| crystal | space group | case | functional | remark | result | observed |
|---|---|---|---|---|---|---|
| PtNi | No. 10 | +1% uniaxial strain along [001] | HISS | - | average DOS within approximately ±0.4 eV of the Fermi level 0.306 states/eV per atom; spin polarization near E_F -20.11 %; largest atomic spin magnetic moment 1.335 μB | unstrained Ni0.5Pt0.5 (alloy, Fm-3m): ordered moment = 0.28 μB (for Ni, magnetic diffuse neutron scattering) |
| ordered SnTaTe₀.₂₅Se₀.₇₅ | No. 107 | +1% biaxial strain in the (001) plane | r2SCAN+D3(BJ) | - | volume 23.4 Å³/atom | - |
| TiSn3S4Te4 | C2 | +0.75% biaxial strain in the (100) plane | PBEsol | - | average DOS within approximately ±0.4 eV of the Fermi level 0.414 states/eV per atom; energy difference ΔE with respect to the unstrained lattice 0.287 meV per atom; mean in-plane stress σ_∥ (positive = tensile) 0.241 GPa | - |
| Heusler AlCo₂Nb | No. 225 | -1% uniaxial strain along [001] | vdW-DF2 | - | average DOS within approximately ±0.2 eV of the Fermi level 0.297 states/eV per atom; avg. Fermi velocity v_F 3.493 10⁵ m/s; spin polarization near E_F 87.48 %; largest atomic spin magnetic moment 1.017 μB; energy difference ΔE with respect to the unstrained lattice 0.753 meV per atom; uniaxial stress (tension positive) -1.669 GPa | unstrained AlCo2Nb (Fm-3m): ordered moment = 0.67 μB (for Co) |
| ordered KGeAs₀.₅Sb₀.₂₅P₀.₂₅ | No. 8 | - | HSE06 | - | calculated energy gap 0.85 eV | - |
| CaBaNH | No. 186 | - | HSE06 | - | a 4.295 Å; lattice parameter c 9.683 Å; density 4.132 g/cm³; nearest-neighbor distance averaged over all atoms 2.422 Å; shortest bond length from Ba to its first coordination sphere 2.488 Å | - |
| Sn2Pb2SeTe3 | Cmmm | at 3 GPa | PBEsol | - | volume 29.4 Å³/atom | - |
| Ga₂InTeSe₂ | No. 156 | - | mBEEF | doubtful: it includes the strain energy of another functional's geometry | E_form -0.50 eV per atom | - |
| Ca | I4/mmm | - | PBEsol+D3 | doubtful | calculated energy gap 0.00 eV | Ca (phase not stated): band gap = 0 eV (metallic, no gap) |
| HgSc4P4Te | R3m | - | HSE06 | - | calculated energy gap 0.00 eV | - |
| Co₃Ti₅ | No. 123 | at 6 GPa | LDA | - | average DOS within approximately ±0.2 eV of the Fermi level 0.986 states/eV per atom | - |
| PtNiTe₁₀ | No. 12 | -1% biaxial strain in the (001) plane | HISS | - | average DOS within approximately ±0.4 eV of the Fermi level 0.265 states/eV per atom | - |
| Mo₂VSi₃C₆ | No. 156 | - | HSE06 | doubtful: the average over energy may be far from the value at the Fermi level itself, and can even change the other way | average DOS within approximately ±0.4 eV of the Fermi level 0.281 states/eV per atom | - |
| La2Ag4Al3Si | P-4m2 | - | HSE06 | doubtful: it includes the strain energy of another functional's geometry | E_form -0.36 eV per atom | - |
| Nb3Cr | C2/m | - | SevenNet-l3i5 (machine-learned potential) | doubtful: it relaxed to a cell whose proportions differ from the given one's by over 8% | volume 16.9 Å³/atom | - |
| V₃Te₄ | No. 12 | - | r²SCAN | - | magnetization M 0.96 μB/atom | - |
| PtNiTa | No. 12 | +2% biaxial strain in the (001) plane | r²SCAN | - | maximum distance from Ta to its first-shell neighbors 2.886 Å; lattice strain Δd/d_0 of the (001) planes -1.713 % | - |
| CoAuCuBi3 | P-3m1 | - | PBEsol | - | volume 21.3 Å³/atom | - |
| ordered Mg₀.₅Hg₀.₅S | No. 156 | - | PBEsol | - | E_form -0.79 eV per atom | - |
| LaCrO₄ (lanthanum chromate(V)) | No. 88 | spins alternating (001) planes | r²SCAN | - | magnetization M 0.00 μB/atom | - |
| Zn₅MgSe₂Te₄ | No. 156 | - | r²SCAN | - | directional harmonic mean hole mass ⟨1/m_h*⟩⁻¹ 0.348 mₑ | - |
| TiPtNiZn | I-4m2 | - | RPA@r2SCAN | - | E_form -0.65 eV per atom | - |
| B₄N₃P | No. 38 | - | GFN1-xTB (tight binding) | without LO-TO splitting | ω_max(Γ) 1066 1/cm | - |
| VTiZrSe₆ | No. 8 | - | rVV10 | - | E_form -0.96 eV per atom | - |